DFT results

r²SCAN run on titanium cadmium silicide (Ti2CdSi) (Imma) finished: enthalpy of formation = -0.26 eV per atom
PET-OMAD-S+D3(BJ) (machine-learned potential) run on Fe-Ga compound FeGa3 (P4_2/mnm), under biaxial strain of +1% in the (001) plane finished: atomic volume = 15.0 Å³/atom [experimental value: unstrained FeGa3 (P42/mnm): volume = 16.07 Å³/atom (diffraction)]
DFT-LDA run on La2ScTi (Pmm2) (remark: doubtful) finished: density of electronic states g(E) within roughly 0.2 eV on either side of the Fermi level = 1.528 states/eV per atom
GLLB-SC run on NaCl-type BrNa finished: computed Eg^dir = 7.887 eV [experimental value: band gap = 7.7 eV (single crystal)]
rigid-ion Morse (force field) run on ordered BaZr0.5Ti0.5O3 (P4mm), +2% strain along the [100] axis, no transverse cell relaxation (remark: without LO-TO splitting) finished: highest optical phonon frequency at Γ = 851 cm^-1
Stillinger-Weber (force field) run on ZnTe (F-43m), -1.2% biaxial strain in the (001) plane finished: softest optical mode frequency at q = 0 (negative if unstable) = 280.4 cm^-1
PET-OMat-S (machine-learned potential) run on tetragonal GaMn3 finished: atomic volume = 12.4 Å³/atom
r²SCAN run on 14H-SiC (P3m1), +1.5% biaxial strain in the (10-10) plane, other dimensions held finished: mean in-plane stress (negative in compression) = 8.475 GPa
DFT-LDA run on HfSnSe2Te2, sheet, on the lattice of HfTiSe2Te2 finished: density of electronic states g(E) within roughly 0.2 eV on either side of the Fermi level = 0.266 states/eV per atom
DFT-LDA run on wurtzite CdSe (P63mc) finished: G_Hill = 15.56 GPa, VRH-averaged elastic modulus E = 42.83 GPa, C11 = 79.43 GPa, C12 = 49.80 GPa, C13 = 42.58 GPa [experimental value: shear modulus = 15.3 GPa, Young's modulus = 50 GPa, C11 = 70.46 GPa (hexagonal, single crystal, 298 K), C12 = 45.2 GPa (hexagonal, point group 6mm, single crystal), C13 = 39.26 GPa (single crystal, 300 K)]
RPBE run on Ag3Br2F (P-3m1) finished: me* = 0.25 mₑ
GGA-PBEsol run on ordered In4Ge0.5Si0.5O8 (P-1), at 4 gigapascals (remark: doubtful) finished: hole conductivity effective mass (directional harmonic mean) = 4.941 mₑ
CHGNet 0.3.0 (machine-learned potential) run on SrZrO3 (Cmcm), -2.25% biaxial strain in the (001) plane finished: strain energy = 10.41 meV per atom, mean in-plane stress (negative in compression) = -5.189 GPa
GGA-PBE run on ordered LaGa0.5Al0.5O3 (R-3) (remark: without LO-TO splitting) finished: highest optical phonon frequency at Γ = 697 cm^-1
DFT-LDA run on ordered Sr0.5Ca0.5HfO3 (P4/mmm), constrained to the SrCaTi2O6 lattice finished: me* = 0.41 mₑ
PBE+D3(BJ) run on CdMoO6Te (P-42_1m), (001) biaxial strain, ε∥ = +2%, ε⊥ = 0 finished: ⟨dNN⟩ = 1.878 Å, shortest Mo–neighbor distance in the first coordination shell = 1.722 Å, longest Mo–neighbour distance in the first coordination sphere = 1.881 Å
GGA-PBE run on potassium barium iodide (KBaI3) (R-3) finished: me* = 0.35 mₑ
AM05 run on Co-Al compound CoAl3 (Pm-3m), +3% axial strain in the [111] direction finished: softest optical mode frequency at q = 0 (negative if unstable) = 112.9 cm^-1
r²SCAN run on ordered CuIn0.5Al0.5O2 (P-3m1), under biaxial strain of -1.6% in the (0001) plane finished: computed VBM–CBM gap = 0.99 eV
rigid-ion Morse (force field) run on rutile-type O2Zr (P4_2/mnm), under biaxial strain of -0.75% in the (001) plane finished: strain energy = 2.023 meV per atom, mean in-plane stress (negative in compression) = -3.404 GPa
GGA-PBE run on ordered Na0.5Li0.5IrO2 (P2/m), under biaxial strain of +1.2% in the (010) plane finished: strain energy = 1.943 meV per atom, mean in-plane stress (negative in compression) = 2.521 GPa
GGA-PBE run on calcium cobalt antimonide (CaCoSb) (Pmc2_1) finished: atomic volume = 20.7 Å³/atom
GGA-PBEsol run on BaSr2Pb3O9 (P4/mmm) finished: atomic volume = 15.3 Å³/atom
r²SCAN run on barium titanium telluride (BaTiTe3) (P6_3/mmc), under biaxial strain of +2% in the (0001) plane finished: density of electronic states g(E) within roughly 0.2 eV on either side of the Fermi level = 0.379 states/eV per atom, strain energy = 5.228 meV per atom, mean in-plane stress (negative in compression) = 1.290 GPa
GGA-PBE run on half-Heusler HfNiSn (F-43m) finished: computed VBM–CBM gap = 0.36 eV [experimental value: band gap = 0.49 eV (roughly, above 200 K, from the activation of conduction, on a single crystal)]
GGA-PBE run on face-centered cubic Pd finished: Fermi-level density of states = 2.596 states/eV per atom, avg. Fermi velocity vF = 2.501 10⁵ m/s, G_Hill = 44.08 GPa, VRH-averaged elastic modulus E = 121.8 GPa, C44 = 64.92 GPa, speed of sound (shear waves, polycrystal) = 1.958 km s⁻¹ [experimental value: shear modulus = 48.3 GPa, Young's modulus = 123 GPa (fcc), C44 = 70.8 GPa (fcc, single crystal), transverse speed of sound = 1900 m/s (fcc)]
DFT-LDA run on gallium selenide (GaSe), two-dimensional (2D) nanosheet, uniaxial strain of +1% parallel to the shortest primitive vector finished: softest optical mode frequency at q = 0 (negative if unstable) = 54.11 cm^-1
EAM (force field) run on Fe2Pt3Ni (P2/m), +4.5% shear strain between [001] and [010] finished: strain energy = 4.489 meV per atom, τ_shear = 2.508 GPa
LAK run on potassium yttrium titanium oxide (KYTi2O6) (Amm2) finished: atomic volume = 12.0 Å³/atom
GFN1-xTB (tight binding) run on zinc-blende GaAs (F-43m), +1.5% biaxial strain in the (001) plane finished: atomic volume = 24.4 Å³/atom [experimental value: unstrained GaAs (F-43m): volume = 22.59 Å³/atom (diffraction)]
GGA-PBEsol run on Al3P2As (Cc) finished: atomic volume = 21.2 Å³/atom
r²SCAN run on Na2PbO2 (C2/c) finished: ⟨d⟩ from the Na site to its 2 NNs = 2.230 Å